First-principles data

Zn3InGaN4 (space group P63cm); r²SCAN; net magnetic moment μ 0.00 Bohr magnetons per atom
MgFeTe2 (space group P-3m1); r²SCAN; incompressibility 55 GPa
AlVO4-type aluminium orthophosphate; r²SCAN; volume 10.2 Å^3/atom [measured: AlPO4 (P3121): volume = 12.86 Å³/atom (diffraction)]
Nb2FeCo (space group P2/c); PET-OMat, harmonic, on a structure that the potential relaxed and DFT didn't; frequency of the softest zone-centre optic mode with a machine-learning interatomic potential (negative when imaginary) 7 cm⁻¹; MLIP highest zone-center phonon frequency without the non-analytical correction 292 cm⁻¹; MLIP-predicted frequency of the softest cell-doubling mode (negative for an unstable mode) 2 cm⁻¹; frequency of the most unstable phonon mode with a machine-learned interatomic potential (negative, or 0 if all modes are stable) 0 cm⁻¹; upper limit of the phonon spectrum predicted by an ML potential 294 cm⁻¹; average phonon frequency from a machine-learning interatomic potential 174 cm⁻¹
Cs2PbZnO4 (space group I-4); r²SCAN; net magnetic moment μ 0.00 Bohr magnetons per atom
Zr2TaTc4C3 (space group I4/mmm); r²SCAN; volume 13.2 Å^3/atom
BaAgP (space group P63/mmc); HSEsol; calculated smallest valence-to-conduction band separation at the same k-point 1.18 eV; calculated band gap including spin-orbit coupling 0.63 eV; crystal density 6.06 g/cm3; decomposition energy ΔEd (compound minus competing phases) -81 meV per atom
Mn2Fe3Al3 (space group Immm), (114) facet; r²SCAN; work function φ 4.63 eV
Hf2CO2 (space group P63/mmc); r2SCAN+rVV10; crystal density 11.17 g/cm3; decomposition energy ΔEd (compound minus competing phases) 307 meV per atom; cohesive energy 7.82 eV/atom
SrAuSnF7 (space group Pmmm); r²SCAN; calculated E_gap 2.75 eV
Pt2O3 (space group P2/m); r²SCAN; volume 11.6 Å^3/atom
BaMgZrTe4 (space group I-4); r2SCAN+rVV10; incompressibility 22 GPa